Experimentally, Gd(OH)3 (P63/m) has a volume of 9.00 Å³/atom (diffraction). With DFT-PBE, we obtain for hexagonal gadolinium hydroxide an atomic volume of 9.3 Å^3/atom. With r2SCAN+rVV10, we obtain for BC$_8$N (P3m1, trigonal) an atomic volume of 8.7 Å^3/atom. Calculations on HgTa$_4$Se$_2$ (I4/mmm, tetragonal) with r2SCAN+rVV10 yield an atomic volume of 20.2 Å^3/atom. With r2SCAN+rVV10, we obtain for SnTe$_2$S$_6$ (Pa$\bar{3}$, cubic) an atomic volume of 27.9 Å^3/atom. Calculations on SnCu$_3$Ba$_4$O$_9$ (Pm$\bar{3}$n, cubic) with DFT-r2SCAN yield an atomic volume of 14.9 Å^3/atom. With DFT-r2SCAN, we obtain for Co$_4$BaSe$_4$ (I4/m, tetragonal) an atomic volume of 20.2 Å^3/atom. With DFT-HSE06, we obtain for Lu2HgF8 (Cm) an atomic volume of 12.8 Å^3/atom. Calculations on KCo2Se2 (I4/mmm) with DFT-PBE yield an atomic volume of 20.1 Å^3/atom. Calculations on Re$_2$ThSi$_2$ (I4/mmm, tetragonal) with DFT-r2SCAN yield an atomic volume of 17.8 Å^3/atom. Experimentally, CuBiSCl2 (Cmcm) has a volume of 21.81 Å³/atom (diffraction). Calculations on CuBiSCl$_2$ (Cmcm, orthorhombic) with r2SCAN+rVV10 yield an atomic volume of 21.4 Å^3/atom. With DFT-r2SCAN, we obtain for Os$_2$Ru$_4$Th$_3$P$_6$ (I4/mmm, tetragonal) an atomic volume of 17.2 Å^3/atom. Calculations on VIrSr$_2$O$_6$ (Fm$\bar{3}$m, cubic) with DFT-r2SCAN yield an atomic volume of 11.7 Å^3/atom. With DFT-r2SCAN, we obtain for IrMn$_3$H (R$\bar{3}$m, rhombohedral) an atomic volume of 11.5 Å^3/atom. With DFT-HSE06, we obtain for LuVO3 (Pnma) an atomic volume of 10.9 Å^3/atom. With DFT-r2SCAN, we obtain for ScRh2Al (P4/mmm) an atomic volume of 14.8 Å^3/atom. With DFT-PBE, we obtain for CuPd$_3$ (Fm$\bar{3}$m, cubic) an atomic volume of 14.7 Å^3/atom.